We ran DFT (PBE) on Al₃N₄Y in Cmmm and found that its volume is 10 A^3/atom.

We ran CHGNet 0.3.0 (machine-learned potential) on GeSe₂Sn in R3̄m (-1.2% biaxial strain in the (0001) plane) and found that its volume is 25 A^3/atom.

When In₃Li in Pm3̄m is calculated with PET-OMat-S (machine-learned potential) (remark: without LO-TO splitting), the highest Γ-point phonon frequency is 197 1/cm.

We ran MACE-MPA-0 (machine-learned potential) on AuS in P6₃mc and found that its C44 is 6.56 GPa and its VRH Poisson's ratio is 0.463.

We ran rev-vdW-DF2 on Nb₅Pt₃Si₈ in Pm and found that its heat of formation is -0.4 eV per atom.

When a sheet of MoSe₄W (+0.8% biaxial strain in its plane) is calculated with DFT (PBE), the average nearest-neighbor distance is 2.548 Å, the geometric thickness (center to center of the outermost atoms) is 3.330 Å, the minimum distance from Mo to its nearest neighbors is 2.548 Å and the longest center-to-vertex distance in the Mo coordination polyhedron is 2.553 Å.

When a sheet of As₂S₂Se (+2% biaxial strain in its plane) is calculated with DFT (r2SCAN), the electron affinity χ is 3.7 eV.

We ran DFT (PBEsol) on IrRuNiAl3 in P3m1 and found that its ρ_0λ along c is 13.89 10⁻¹⁶ Ω m².

We ran PET-OMat-S+D3(BJ) (machine-learned potential) on SSeZn₂ in P4̄m2 (+2.4% biaxial strain in the (110) plane, other dimensions held) and found that its lowest optical phonon frequency at Γ (imaginary shown as negative) is 78.86 1/cm.

When Ba2Hg3O14Pd7 (C2/m) is measured, the volume is 13.79 Å³/atom (diffraction). We ran PET-OMAD-S (machine-learned potential) on Ba₂Hg₃O₁₄Pd₇ in C2/m and found that its volume is 14 A^3/atom.

We ran DFT (PBEsol) on NbSi₄Ti₂Zr in Pmm2 and found that its cell parameter a is 3.641 Å, its length of lattice vector b is 7.585 Å, its c is 4.446 Å, its theoretical density is 5.305 g/cm³, its average nearest-neighbor distance is 2.613 Å and its minimum distance from Nb to its nearest neighbors is 2.596 Å.

We ran DFT (PBE) on Ge₃N₄ in I4̄3d (remark: doubtful) and found that its directionally averaged hole effective mass (harmonic mean) is 1.566 mₑ.

We ran GLLB-SC on Ba4InNbO8 in C2/m (at 6 GPa) and found that its directionally averaged hole effective mass (harmonic mean) is 1.774 mₑ.

We ran EAM (force field) on MoTaW₂ in P4/mmm (remark: without LO-TO splitting) and found that its highest Γ-point phonon frequency is 233 1/cm.

When GeSiO4 in Cmmm is calculated with hybrid DFT (HSE06), the calculated minimum direct energy gap is 4.741 eV.

When PtNiGe in P63/mmc is calculated with PET-OMat-S (machine-learned potential), the volume is 14 A^3/atom.